crystal & space group & system & method & remark & result & expt. \\
\hline
Al5PAs4 & Cm & - & PET-MAD-S 1.6 (machine-learned potential) & - & bulk modulus 70 GPa & - \\
ordered In$_{0.5}$Ga$_{0.5}$Se & - & nanosheet & PBE0@PBE & doubtful & electron affinity 3.46 eV & - \\
byströmite (MgO$_6$Sb$_2$) & - & - & PBE0@PBE & - & calculated smallest direct gap 3.946 eV & band gap = 4.05 eV (powder, UV-vis diffuse reflectance) \\
Cu$_2$S$_3$Sn(010) surface & #9 & 11.6 Å thin film & DFT (PBE) & - & surface energy 0.39 J/m2 & - \\